Computed values

formula, symmetry, system, method, remark, result, lab value
Pt3Cu, Pmmm, +1.2% uniaxial strain along [001], SCAN, -, DOS within ~0.2 eV of EF 1.297 states/eV per atom; mean Fermi velocity ⟨vF⟩ 2.893 10⁵ m/s, -
TaZrTi2Si4, Pm, -, PW91, -, DOS within ~0.2 eV of EF 0.451 states/eV per atom, -
L21-AlNi2Ti, -, -, rev-vdW-DF2, -, DOS within ~0.2 eV of EF 0.872 states/eV per atom; mean Fermi velocity ⟨vF⟩ 3.046 10⁵ m/s, -
NiPt2Si4Ti, "Pm, no. 6", +2.25% uniaxial strain along [010], BLYP, -, DOS within ~0.2 eV of EF 0.554 states/eV per atom, -
ZrTe2 (zirconium ditelluride), "P-3m1, no. 164", +3% biaxial strain in the (0001) plane, LDA, -, DOS within ~0.2 eV of EF 0.281 states/eV per atom; mean Fermi velocity ⟨vF⟩ 4.384 10⁵ m/s; E(ε) − E(0) 13.90 meV atom⁻¹; average in-plane stress (σxx + σyy)/2 (tensile > 0) 2.545 GPa, -
hcp lanthanum, "P63/mmc, no. 194", +0.8% biaxial strain in the (0001) plane, r2SCAN, -, DOS within ~0.2 eV of EF 1.902 states/eV per atom; mean Fermi velocity ⟨vF⟩ 3.547 10⁵ m/s; E(ε) − E(0) 0.917 meV atom⁻¹; average in-plane stress (σxx + σyy)/2 (tensile > 0) 0.416 GPa, -
antiperovskite BPbSc3, -, +3% shear strain between [110] and [001], rSCAN, -, DOS within ~0.2 eV of EF 0.224 states/eV per atom; E(ε) − E(0) 3.658 meV atom⁻¹; shear stress σs 1.905 GPa, -
BFeNi, "Ima2, no. 46", -, LDA (VWN), -, DOS within ~0.2 eV of EF 0.827 states/eV per atom; spin polarization P close to the Fermi level -33.72 %; largest atomic spin magnetic moment 1.652 μB, -
Nb3Si2Ta3, "R32, no. 155", -, PBE, -, DOS within ~0.2 eV of EF 1.190 states/eV per atom, -
CoPd, "P3m1, no. 156", +2.4% uniaxial strain along [0001], PBEsol, -, DOS within ~0.2 eV of EF 1.088 states/eV per atom; spin polarization P close to the Fermi level -67.84 %; largest atomic spin magnetic moment 1.995 μB, "unstrained CoPd (phase not stated): ordered moment = 1.97 μB (for Co, neutron diffraction)"
Fe3Ni2, C2/m, -2.25% uniaxial strain along [001], PBE, -, DOS within ~0.2 eV of EF 0.999 states/eV per atom; spin polarization P close to the Fermi level -54.86 %; largest atomic spin magnetic moment 2.493 μB, "unstrained Fe0.6Ni0.4 (alloy, Fm-3m): ordered moment = 2.44 μB (polycrystal, for Fe, 298 K, disordered, neutron scattering)"
MoNTi, "I-4m2, no. 119", -, PBE, -, DOS within ~0.2 eV of EF 0.520 states/eV per atom, -
L21 AlFe2Mn, -, -, r2SCAN, not the ground state; doubtful, DOS within ~0.2 eV of EF 1.116 states/eV per atom; spin polarization P close to the Fermi level -34.85 %, -
CuPtTi2, "P4mm, no. 99", -, PBEsol, -, DOS within ~0.2 eV of EF 0.647 states/eV per atom; mean Fermi velocity ⟨vF⟩ 3.441 10⁵ m/s, -
CuSn3, "P63/mmc, no. 194", on the lattice of CuIn3, PBEsol, doubtful, DOS within ~0.2 eV of EF 0.516 states/eV per atom, -
Mo2As3, C2/m, -, PBEsol, -, DOS within ~0.2 eV of EF 0.399 states/eV per atom, -
Ni4GeSi3, R3, +0.5% biaxial strain in the (0001) plane, r2SCAN, -, DOS within ~0.2 eV of EF 0.332 states/eV per atom, -
MoC (molybdenum monocarbide), "P63mc, no. 186", -, LDA, -, DOS within ~0.2 eV of EF 0.426 states/eV per atom, -
FeHO2, "Pmn21, no. 31", -, rSCAN, -, DOS within ~0.2 eV of EF 0.151 states/eV per atom; spin polarization P close to the Fermi level -99.99 %; largest atomic spin magnetic moment 0.968 μB, "FeHO2 (Pnma): ordered moment = 4.45 μB (for Fe, at 15 K, by neutron diffraction, on a powder)"
MoS2TaTe2, "P3m1, no. 156", -, optB86b-vdW, -, DOS within ~0.2 eV of EF 0.623 states/eV per atom, -
HgMn2Sn, "Pmmm, no. 47", -, PBE, not the ground state, DOS within ~0.2 eV of EF 0.797 states/eV per atom; mean Fermi velocity ⟨vF⟩ 3.326 10⁵ m/s; spin polarization P close to the Fermi level -43.73 %; largest atomic spin magnetic moment 3.498 μB, -
CoMnNi2, "R3m, no. 160", -, PBEsol, -, DOS within ~0.2 eV of EF 1.123 states/eV per atom; spin polarization P close to the Fermi level -43.08 %; largest atomic spin magnetic moment 3.179 μB, -
Al3FeGaNi3, "P4mm, no. 99", -, WC, -, DOS within ~0.2 eV of EF 0.585 states/eV per atom, -
B2 CuZr, -, +1.5% biaxial strain in the (111) plane, PBE, -, DOS within ~0.2 eV of EF 1.444 states/eV per atom; mean Fermi velocity ⟨vF⟩ 2.775 10⁵ m/s; E(ε) − E(0) 4.336 meV atom⁻¹; average in-plane stress (σxx + σyy)/2 (tensile > 0) 2.676 GPa, -
HgSeSnTe, "Pmm2, no. 25", +3% uniaxial strain along [010], LDA (VWN), -, DOS within ~0.2 eV of EF 0.224 states/eV per atom; mean Fermi velocity ⟨vF⟩ 6.342 10⁵ m/s, -
IrRu, "P-6m2, no. 187", -1.2% biaxial strain in the (0001) plane, PBE, -, DOS within ~0.2 eV of EF 0.972 states/eV per atom; mean Fermi velocity ⟨vF⟩ 5.165 10⁵ m/s; average in-plane stress (σxx + σyy)/2 (tensile > 0) -8.423 GPa, -
TaSi4C5, P3m1, -, LDA, -, DOS within ~0.2 eV of EF 0.232 states/eV per atom, -
InAgF2Cl2, P4mm, at 3 GPa, PBE+D3(BJ), -, DOS within ~0.2 eV of EF 0.204 states/eV per atom, -
Au2Ta2P3Cl3, Amm2, -, PBE, -, DOS within ~0.2 eV of EF 0.396 states/eV per atom, -
B4CoFe3, "Pm, no. 6", +2% uniaxial strain along [001], r2SCAN, -, DOS within ~0.2 eV of EF 0.568 states/eV per atom; spin polarization P close to the Fermi level -30.49 %; largest atomic spin magnetic moment 2.106 μB; E(ε) − E(0) 2.846 meV atom⁻¹; σ_uniaxial (tensile > 0) 5.834 GPa, -
V2MoRu3Si3, Amm2, -, r2SCAN+rVV10, -, DOS within ~0.2 eV of EF 0.913 states/eV per atom, -
Mo3W, "R-3m, no. 166", -, PBEsol, -, DOS within ~0.2 eV of EF 0.573 states/eV per atom; mean Fermi velocity ⟨vF⟩ 7.631 10⁵ m/s, -